Simulation summary

[DFT (PBEsol)] MgZnO₂ (R3m, No. 160), under biaxial strain of -0.75% in the (101̄0) plane: c = 15.59 angstrom, mass density = 4.291 g/cm^3, mean nearest-neighbor separation = 1.964 angstrom, minimum first-shell coordination distance d_min of Mg = 1.961 angstrom, maximum distance from Mg to its first-shell neighbors = 1.970 angstrom, out-of-plane strain normal to (101̄0) = 0.773 %
[DFT (PBEsol)] SnGeO₄ (Cmmm, No. 65): mean atomic volume = 11 A^3/atom
[DFT (PBE)] CsCl-type CsI (Pm-3m): mean atomic volume = 51 A^3/atom [observed: volume = 47.62 Å³/atom (diffraction)]
[MACE-MPA-0 (machine-learned potential)] In₆GaAlN₈ (P3m1, No. 156), under biaxial strain of +3% in the (0001) plane: strain energy = 19.76 meV per atom, mean in-plane stress σ∥ (positive = tensile) = 6.784 GPa
[DFT (PBEsol)] Li₂ZnO₄ (I4₁/amd, No. 141): formation enthalpy = -0.6 eV per atom
[DFT (PBE)] Ta₄WMoC₆ (P3m1, No. 156): calculated bandgap energy = 0.0 eV
[PBE+D3(BJ)] SiC3 (Pmm2), at 8 GPa: mean atomic volume = 10 A^3/atom
[DFT (PBEsol)] Na₃F₂Cl (C2/c, No. 15) (remark: doubtful): hole conductivity effective mass (directional harmonic mean) = 2.595 m_0
[DFT (PBEsol)] Ga₆Al₂NAs₇ (P3m1, No. 156): mean atomic volume = 21 A^3/atom
[DFT (PBE)] NaLaRu2O6 (Amm2), +3% biaxial strain in the (001) plane: maximum distance from O to its first-shell neighbors = 2.096 angstrom, out-of-plane strain normal to (001) = -2.869 %
[rev-vdW-DF2] β-tin Ge (I4₁/amd, No. 141) (remark: without LO-TO splitting): highest phonon wavenumber at q = 0 (without LO–TO splitting) = 154 cm^-1 [observed: Ge (diamond, Fd-3m): highest zone-centre phonon = 300.7 cm⁻¹ (single crystal, 298 K, Raman scattering)]
[DFT (PBE)] CrNbO4 (Cmmm), +0.75% uniaxial strain along [010]: magnetization M = 0.5 μ_B/atom
[PET-MAD-S 1.6+D3(BJ) (machine-learned potential)] Bi₃SbTe₆ (R3m, No. 160), under biaxial strain of -0.5% in the (0001) plane: strain energy = 0.284 meV per atom, mean in-plane stress σ∥ (positive = tensile) = -0.268 GPa
[HSE06@PBE] CuAu-ordered InGaP₂, uniaxial ε_[110] = +1.5%, ε⊥ = 0: calculated bandgap energy = 1.6 eV [observed: InGaP2 (phase not stated): band gap = 1.83 eV (p-type layer in tandem cell)]
[PET-OMAD-S (machine-learned potential)] AuAg₂In₂ (Aea2, No. 41): formation enthalpy = 0.0 eV per atom
[DFT (PBEsol)] MoReS₄, 2D sheet: lattice constant a = 3.084 angstrom, cell parameter along the b axis = 5.457 angstrom, mean nearest-neighbor separation = 2.377 angstrom, distance between the outermost atomic planes = 3.293 angstrom, minimum first-shell coordination distance d_min of S = 2.362 angstrom, maximum distance from S to its first-shell neighbors = 2.440 angstrom
[optB88-vdW] FeBr2, sheet, on the lattice of CuBr2: spin polarization near EF = -91.46 %, maximum spin magnetic moment on a single atom = 3.460 μ_B
[HSE06@PBE] SnSO₄, 2D sheet, isotropic in-plane strain of +0.5%: VBM depth below vacuum = 8.7 eV
[DFT (r2SCAN)] TaNbW₂ (F4̄3m, No. 216): mean atomic volume = 17 A^3/atom
[DFT-LDA] SnSiGe₂ (R3m, No. 160), +2.4% uniaxial strain parallel to [0001]: DOS near EF (about ±0.2 eV) = 0.082 states/eV per atom
[AM05] YHf2Ta (Pmm2): DOS near EF (about ±0.2 eV) = 0.973 states/eV per atom
[DFT (PBEsol)] ZnCd3O4 (P-43m): mean atomic volume = 15 A^3/atom
[DFT (PBEsol)] 3C-GaP, -1% uniaxial strain parallel to [110] (remark: without LO-TO splitting): highest phonon wavenumber at q = 0 (without LO–TO splitting) = 360 cm^-1 [observed: unstrained GaP (F-43m): highest zone-centre phonon = 366 cm⁻¹ (300 K, infrared reflectivity)]
[PET-OMat-S+D3(BJ) (machine-learned potential)] Ga₈Se₅S₃ (P3m1, No. 156): formation enthalpy = -0.6 eV per atom
[DFT (PBEsol)] Ag₂H₂OSe (Pm, No. 6), shear strain of +3% between the [010] and [100] directions: mean nearest-neighbor separation = 1.566 angstrom, minimum first-shell coordination distance d_min of Ag = 2.168 angstrom, maximum distance from Ag to its first-shell neighbors = 2.360 angstrom
[PBE+D3(BJ)] CuSn₂Zn₃O₆ (Pmm2, No. 25), under 6 GPa pressure: DOS near EF (about ±0.4 eV) = 0.176 states/eV per atom
[DFT (PBE)] YSc₂InN₄ (P2/m, No. 10): electron effective mass m* = 0.29 m_0
[DFT (PBEsol)] Ca₂ZrSnO₆ (P4/mmm, No. 123): mean atomic volume = 13 A^3/atom
[hybrid DFT (HSE06)] KCuO (P4/mmm): calculated bandgap energy = 2.2 eV
[HSE06@PBE] W3MoTe8 (P-6m2), +3% biaxial strain in the (0001) plane: calculated Eg (direct) = 1.188 eV
[DFT (PBE)] TiPtAl₂ (Fm3̄m, No. 225): magnetization M = 0.5 μ_B/atom
[DFT (PBEsol)] BaTaO₃ (Pm3̄m, No. 221), +3% equibiaxial strain in (111), other strain components zero: DOS near EF (about ±0.2 eV) = 0.263 states/eV per atom